Calculated properties

formula, symmetry, case, experiment, functional, theoretical bandgap [eV]
copper gallium oxide, P4mm, -, CuGaO2 (delafossite): optical gap = 3.6 eV (direct absorption edge), r2SCAN, 0.00
ordered Ta₀.₅Nb₁.₅AsN, Pmm2, -, -, LDA, 0.00
WMoSe4, P-6m2, at 4.5 GPa, "Mo0.5W0.5Se2 (monolayer, P63/mmc): optical gap = 1.65 eV (monolayer, 12 K, photoluminescence)", GW (G₀W₀@PBE), 0.94
Cd4SbB3O10, Cm, -3% biaxial strain in the (010) plane, -, LDA, 1.70
AlBiLaO₆Sc, Pm, on the lattice of LaScTiBiO6, -, PBEsol, 1.97
dolomite-type B₂O₆SnSr, -, -, -, PBEsol, 3.52
ordered Ga₀.₅Al₀.₅N, P3m1, -1.5% biaxial strain in the (0001) plane, -, PBE, 2.49
CaO₄Zn₃, P3m1, -, -, GW (G₀W₀@PBE), 2.36